Volume: theory against experiment

### CsGe (P-43n)
| source | value | notes |
|---|---|---|
| experiment | 39.77 Å³/atom | 296 K, diffraction |
| r²SCAN | 40.71 Å³/atom | calculated |

### CeMg3 (Fm-3m)
| source | value | notes |
|---|---|---|
| experiment | 25.78 Å³/atom | diffraction |
| r²SCAN | 25.61 Å³/atom | calculated |

### K2NaGaP2 (Ibam)
| source | value | notes |
|---|---|---|
| experiment | 25.56 Å³/atom | diffraction |
| PET-OMAD-S (machine-learned potential) | 25.01 Å³/atom | calculated |
| GGA-PBE | 26.08 Å³/atom | calculated |
| HSE | 25.55 Å³/atom | calculated |

### Nd2Te3 (Pnma)
| source | value | notes |
|---|---|---|
| experiment | 31.72 Å³/atom | 153 K, diffraction |
| DFT-LDA | 30.5 Å³/atom | calculated |
| r²SCAN | 33.08 Å³/atom | calculated |
| HSE | 32.65 Å³/atom | calculated |

### SrBi2Ta2O9 (Aea2)
| source | value | notes |
|---|---|---|
| experiment | 13.74 Å³/atom | diffraction |
| r²SCAN | 13.94 Å³/atom | calculated |

### CsCl-type YbTl
| source | value | notes |
|---|---|---|
| experiment | 28.00 Å³/atom | diffraction |
| r²SCAN | 27.43 Å³/atom | calculated |

### Lu4CoB13 (P4/mnc)
| source | value | notes |
|---|---|---|
| experiment | 10.61 Å³/atom | diffraction |
| r²SCAN | 9.66 Å³/atom | calculated |

### C2H8Ag2ClN5O3S2 (P-1)
| source | value | notes |
|---|---|---|
| experiment | 12.23 Å³/atom | 173 K, diffraction |
| r2SCAN+rVV10 | 11.71 Å³/atom | calculated |

### Ba2LaAg5S6 (C2/m)
| source | value | notes |
|---|---|---|
| experiment | 23.47 Å³/atom | diffraction |
| GGA-PBEsol | 22.87 Å³/atom | calculated |
| r²SCAN | 23.99 Å³/atom | calculated |
| GGA-PBE | 24.29 Å³/atom | calculated |

### CH3Cl3Sn (Pnma)
| source | value | notes |
|---|---|---|
| experiment | 20.38 Å³/atom | 293 K, diffraction |
| r2SCAN+D3(BJ) | 19.48 Å³/atom | calculated |
| MACE-MPA-0+D3(BJ) (machine-learned potential) | 20.85 Å³/atom | calculated |
| PET-MAD-S 1.6+D3(BJ) (machine-learned potential) | 19.31 Å³/atom | calculated |

### La2Ni7 (P63/mmc)
| source | value | notes |
|---|---|---|
| experiment | 15.12 Å³/atom | diffraction |
| experiment | 15.21 Å³/atom | diffraction |
| r²SCAN | 14.66 Å³/atom | calculated |

### CaIn2S4 (Fd-3m)
| source | value | notes |
|---|---|---|
| experiment | 22.33 Å³/atom | diffraction |
| GGA-PBEsol | 24.37 Å³/atom | calculated |
| r²SCAN | 24.83 Å³/atom | calculated |
| HSEsol | 24.14 Å³/atom | calculated |

### Kurrol's salt (NaPO3) (P21/c)
| source | value | notes |
|---|---|---|
| experiment | 13.00 Å³/atom | diffraction |
| experiment | 13.12 Å³/atom | diffraction |
| r2SCAN+rVV10 | 12.64 Å³/atom | calculated |
| r²SCAN | 12.92 Å³/atom | calculated |

### Fe (Im-3m)
| source | value | notes |
|---|---|---|
| experiment | 11.78 Å³/atom | 298 K, diffraction |
| experiment | 11.77 Å³/atom | 300 K, diffraction |
| experiment | 11.76 Å³/atom | 298 K, diffraction |
| GGA-PBE | 11.45 Å³/atom | calculated |
| WC | 10.98 Å³/atom | calculated |
| DFT-LDA | 10.4 Å³/atom | calculated |

### Be3(AsO4)2·2H2O (C2/c)
| source | value | notes |
|---|---|---|
| experiment | 9.80 Å³/atom | 120 K, diffraction |
| r2SCAN+rVV10 | 9.6 Å³/atom | calculated |
| r²SCAN | 9.87 Å³/atom | calculated |

### Hg6Sb5Br7 (Pa-3)
| source | value | notes |
|---|---|---|
| experiment | 30.36 Å³/atom | diffraction |
| r2SCAN+rVV10 | 30.9 Å³/atom | calculated |